DFT results

According to r2SCAN+rVV10, tetragonal In2GeS (I-42d) (remark: without LO-TO splitting) has a highest Γ-point phonon frequency of 251 1/cm.
According to r2SCAN+U, rhombohedral GdCr3(BO3)4 (R32) (remark: without LO-TO splitting) has a highest Γ-point phonon frequency of 1331 1/cm. As measured, GdCr3(BO3)4 (R32) has a highest zone-centre phonon of 1325 cm⁻¹ (powder, IR absorption in KBr).